DFT (r2SCAN) run on RbLiCdO2 (C2/m) finished: atomic volume = 16.2 A^3/atom
DFT (r2SCAN) run on Ag2In2GeS6 (Cc) finished: atomic volume = 23.6 A^3/atom
DFT (r2SCAN) run on Cs2KAsF6 (Fm-3m) finished: atomic volume = 19.7 A^3/atom
DFT (r2SCAN) run on LaAsTe (Pnma) finished: atomic volume = 28.9 A^3/atom [expt.: volume 28.05 Å³/atom (153 K, diffraction)]
DFT (r2SCAN) run on PrUN2 (R-3m) finished: atomic volume = 16.0 A^3/atom
hybrid DFT (HSE06) run on YBO3 (yttrium borate) (R-3c) finished: atomic volume = 11.9 A^3/atom [expt.: YBO3 (Cmcm): volume 10.89 Å³/atom (diffraction)]
DFT (r2SCAN) run on Nb5Ge4 (Pnma) finished: atomic volume = 16.8 A^3/atom
DFT (r2SCAN) run on Sr2NdRuO6 (P2_1/c) finished: atomic volume = 14.4 A^3/atom
DFT (r2SCAN) run on Fe3Ga4 (C2/m) finished: atomic volume = 13.7 A^3/atom [expt.: volume 13.88 Å³/atom (diffraction)]
DFT (r2SCAN) run on ScFe6Sn6 (P6/mmm) finished: atomic volume = 17.1 A^3/atom
DFT (r2SCAN) run on Ca3N2 (Ia-3), no spin finished: atomic volume = 18.5 A^3/atom
DFT (r2SCAN) run on δ-molybdenum mononitride (P6_3mc) finished: atomic volume = 10.0 A^3/atom [expt.: volume 10.01 Å³/atom (diffraction)]
DFT (r2SCAN) run on zirconium thallium carbide MAX phase finished: atomic volume = 18.6 A^3/atom
DFT (r2SCAN) run on Sc4FeAl3 (P4/mmm) finished: atomic volume = 18.6 A^3/atom
DFT (r2SCAN) run on MgCoGa (Cmcm) finished: atomic volume = 14.6 A^3/atom
HSEsol run on PtGeSe (Pca2_1) finished: atomic volume = 17.9 A^3/atom [expt.: volume 18.24 Å³/atom (diffraction)]